{"formula": "CdZn4S2Te3", "sg": "Cm", "xc": "PET-OMAD-S+D3(BJ) (machine-learned potential)", "mean atomic volume [Å³ per atom]": 24.4}
{"formula": "KRb2I3", "sg": "No. 164", "xc": "WC", "mean atomic volume [Å³ per atom]": 47.1}
{"formula": "GaRhIrTi", "sg": "No. 216", "xc": "MACE-MPA-0 (machine-learned potential)", "mean atomic volume [Å³ per atom]": 14.4}
{"formula": "wurtzite ZnO", "case": "biaxially strained by +2.4% in the (10-10) plane", "lab value": "unstrained ZnO (P63mc): volume 11.90 Å³/atom (298 K, diffraction)", "xc": "PBEsol", "mean atomic volume [Å³ per atom]": 12.0}
{"formula": "GaScN2", "sg": "No. 10", "case": "biaxially strained by +1.2% in the (100) plane", "xc": "r2SCAN", "mean atomic volume [Å³ per atom]": 10.6}
{"formula": "W2Cr", "sg": "No. 12", "xc": "r2SCAN", "mean atomic volume [Å³ per atom]": 14.5}
{"formula": "MgZnO2", "sg": "R3m", "case": "-2% biaxial strain in the (0001) plane", "xc": "LDA", "mean atomic volume [Å³ per atom]": 11.1}
{"formula": "In2PAs", "sg": "No. 166", "xc": "GFN1-xTB (tight binding)", "mean atomic volume [Å³ per atom]": 28.1}
{"formula": "Ga4AsBi3", "sg": "No. 215", "xc": "HISS", "mean atomic volume [Å³ per atom]": 28.9}
{"formula": "Zn2Cu2Ca", "sg": "No. 139", "xc": "HSE06", "mean atomic volume [Å³ per atom]": 18.2}
{"formula": "LaAsO4", "sg": "No. 141", "xc": "PET-OMat-S (machine-learned potential)", "mean atomic volume [Å³ per atom]": 15.4}
{"formula": "Ga2CuRu", "sg": "No. 123", "xc": "PET-MAD-S 1.6 (machine-learned potential)", "mean atomic volume [Å³ per atom]": 13.2}
{"formula": "LiMgLaPd2", "sg": "F222", "xc": "HSE06", "mean atomic volume [Å³ per atom]": 20.6}
{"formula": "Ba2HfZrO6", "sg": "Fm-3m", "case": "at 5 GPa", "xc": "PET-OMat-S (machine-learned potential)", "mean atomic volume [Å³ per atom]": 14.6}
{"formula": "NiCu2SiO4", "sg": "No. 10", "case": "uniaxially strained by +0.8% along [001]", "xc": "MACE-MPA-0 (machine-learned potential)", "mean atomic volume [Å³ per atom]": 10.6}
{"formula": "Na2Rb2SeTe", "sg": "No. 99", "xc": "r2SCAN0", "mean atomic volume [Å³ per atom]": 33.8}
{"formula": "MnSi2", "sg": "No. 225", "xc": "OFR2", "mean atomic volume [Å³ per atom]": 13.8}
{"formula": "LiHSe", "sg": "No. 9", "case": "uniaxially strained by +1.6% along [001]", "xc": "HSE06", "mean atomic volume [Å³ per atom]": 18.5}
{"formula": "ZnNaAsO4", "sg": "No. 82", "case": "uniaxially strained by +1% along [100]", "xc": "PBEsol", "mean atomic volume [Å³ per atom]": 14.4}
{"formula": "TlAlS2", "sg": "I-4m2", "xc": "PBEsol", "mean atomic volume [Å³ per atom]": 22.3}
{"formula": "AuLa3S6", "sg": "No. 2", "case": "biaxially strained by -3.6% in the (001) plane", "xc": "PBE0", "mean atomic volume [Å³ per atom]": 25.2}
{"formula": "Cs3AgAuCl2Br3", "sg": "I4mm", "xc": "MACE-MPA-0 (machine-learned potential)", "mean atomic volume [Å³ per atom]": 40.0}
{"formula": "zinc-blende BeSe", "xc": "PET-MAD-S 1.6+D3(BJ) (machine-learned potential)", "mean atomic volume [Å³ per atom]": 16.9}
{"formula": "RuSn2", "sg": "I4/mcm", "case": "+2% biaxial strain in the (110) plane", "lab value": "unstrained RuSn2 (I4/mcm): volume 19.37 Å³/atom (diffraction)", "xc": "HSE06", "mean atomic volume [Å³ per atom]": 19.8}
{"formula": "2H-WTe2", "case": "uniaxially strained by +2% along [0001]", "xc": "rev-vdW-DF2", "mean atomic volume [Å³ per atom]": 25.9}
{"formula": "ZrHfS2Te2", "sg": "No. 164", "case": "biaxially strained by +0.5% in the (0001) plane", "xc": "LDA", "mean atomic volume [Å³ per atom]": 24.2}
{"formula": "Ru3Ta2Zr", "sg": "No. 123", "xc": "r2SCAN+SOC", "mean atomic volume [Å³ per atom]": 16.4}
{"formula": "Pb2TeCl2", "sg": "No. 166", "xc": "r2SCAN+rVV10", "mean atomic volume [Å³ per atom]": 31.8}
{"formula": "Ti4Pt4In2BiSb", "sg": "I-4", "case": "+3% uniaxial strain along [110]", "xc": "PBEsol", "mean atomic volume [Å³ per atom]": 20.0}
{"formula": "LiNbO3-type ZnSnO3", "sg": "R3c", "xc": "r2SCAN", "mean atomic volume [Å³ per atom]": 11.2}
{"formula": "wolframite-type MoNiO4", "case": "biaxially strained by -2% in the (001) plane", "xc": "PBEsol", "remark": "not the ground state", "mean atomic volume [Å³ per atom]": 10.0}
{"formula": "Bi2Li2Rb3K", "sg": "No. 6", "xc": "MACE-MPA-0 (machine-learned potential)", "mean atomic volume [Å³ per atom]": 40.9}